Calculated properties

Crystal & Space group & Case & Theory & Remark & Result & measured \\
\hline
InBr & Cmcm & sheet, 1-layer-thick film & vdW-DF2 & - & cleavage energy E$_{cl}$ 0.22 J/m² & - \\
CdZnTe$_2$ & P$\bar{4}$m2 & neutral antisite Zn on the Te sublattice (Zn$_\text{Te}$), 32-atom supercell & DFT (PBEsol) & doubtful & calculated widest gap in the density of states around E$_F$ 0.373 eV; calculated gap between the highest occupied and lowest unoccupied levels 0.373 eV & - \\
rock-salt PbS & - & neutral vacant Pb site (Va$_\text{Pb}$), S-rich case, periodic cell with 32 atoms & DFT (PBEsol) & doubtful: it includes the strain energy of another functional's geometry & ΔE$_f$ 1.65 eV & - \\
hexagonal LaCl$_3$(0001) surface & - & slab thickness = 4.4 Å & HSE06 hybrid DFT & - & calculated smallest valence-to-conduction band gap at the same k-point 6.543 eV & bulk LaCl3 (P63/m): band gap 7.0 eV \\
hexagonal close-packed Ru(10$\bar{1}$0) surface & - & slab thickness = 11.8 Å & PW91 & doubtful: it includes the strain energy of another functional's geometry & E$_{surf}$ 2.95 J/m² & - \\
TiSn2GeO8 & P-1 & - & rigid-ion Morse (force field) & - & volume 10.9 A^3/atom & - \\
AgSb$_2$AlSe$_5$ & P3m1 & - & PET-OMAD-S (machine-learned potential) & doubtful: it includes the strain energy of another functional's geometry & enthalpy of formation -0.33 eV per atom & - \\
NbN & - & (11-20) film, thickness: approx. 7 Å & HSE06 hybrid DFT & doubtful: this k-mesh is coarse for a metal & electron work function 4.07 eV & - \\